| crystal | space group | case | theory | remark | result | experiment |
|---|---|---|---|---|---|---|
| cubic NbO3Sr | - | P = 15 GPa | PBEsol | - | density of states within about 0.2 eV of the Fermi level 0.213 states/eV per atom | - |
| zeta′-Au5Sn | - | - | r2SCAN | doubtful: the k-mesh, or the interpolation on it, may be too coarse | density of states within about 0.2 eV of the Fermi level 0.266 states/eV per atom | - |
| Mg5OPb2Sr | Cm, #8 | - | PBEsol | - | volume 22 Å³ per atom | - |
| La6S2Sn3 | I4/mmm, #139 | - | r2SCAN | - | volume 35 Å³ per atom | - |
| CuZr | Cm, #8 | uniaxially strained by -3% along [001] | PBEsol | - | density of states within about 0.2 eV of the Fermi level 0.973 states/eV per atom; energy relative to the unstrained cell 0.241 meV/atom; uniaxial stress, positive in tension -0.762 GPa | - |
| AlCoPt4Ru2 | P4/mmm, #123 | - | PET-OMat-S (machine-learned potential) | not the ground state | volume 14 Å³ per atom | - |
| FSSm | P4/nmm, #129 | - | MACE-MPA-0 (machine-learned potential) | - | volume 18 Å³ per atom | volume 17.29 Å³/atom (diffraction) |
| Ru4SiV2Zn | P4/nmm, #129 | (100) biaxial strain, ε = +3% | PBEsol | - | volume 13 Å³ per atom | - |
| C12H16Cl2CuN4O8 | P-1, #2 | - | rVV10 | without LO-TO splitting | highest zone-center phonon 3368 cm⁻¹ | - |
| BaCoGe2Pb | I4mm, #107 | - | PBEsol | - | density of states within about 0.2 eV of the Fermi level 0.533 states/eV per atom; shear modulus (Hill average) 39.47 GPa; Young's modulus (Hill average) 100.7 GPa; elastic constant C11 132.6 GPa; elastic constant C12 44.92 GPa; elastic constant C13 48.79 GPa | - |
| boron nitride (BN) | R3m, #160 | - | r2SCAN | - | volume 6 Å³ per atom | BN (F-43m): volume 5.91 Å³/atom (diffraction) |
| W3ReO12 | I4mm | - | SCAN | - | reflectance at 589 nm 16.36 %; refractive index at 589 nm 2.352; refractive index at 193 nm 1.245; extinction coefficient at 193 nm 0.965 | - |
| NiPt3Se8 | R-3m, #166 | - | r2SCAN+D3(BJ) | - | formation energy -0.4 eV per atom | - |
| CIn4SSe | Imma, #74 | - | PBEsol | - | formation energy 0.2 eV per atom | - |
| GaPbV4 | P4/mmm, #123 | - | r2SCAN+rVV10 | - | density of states within about 0.2 eV of the Fermi level 0.593 states/eV per atom | - |
| Cu2Ta3 | I4/mmm, #139 | - | r2SCAN | - | density of states within about 0.2 eV of the Fermi level 0.526 states/eV per atom | - |